Simulation summary

When CoPd2Fe (P4/mmm) is calculated with EAM (force field), the volume is 13 Å³ per atom. We ran GW (G0W0 from PBE) on YGa3N4 (Pm) (lattice fixed to that of InGa3N4) and found that its computed smallest direct gap is 2.579 eV. Experiment gives CaSnO3 (Pnma) a band gap of 4.4 eV (powder, diffuse reflectance). We ran PBE+D3(BJ) on calcium stannate (CaSnO3) (R3m) and found that its computed band gap is 1.9 eV. When LiCd2 (P6/mmm) is calculated with DFT-PBEsol, the lowest optical phonon at the zone centre (negative if imaginary) is -33.50 cm⁻¹.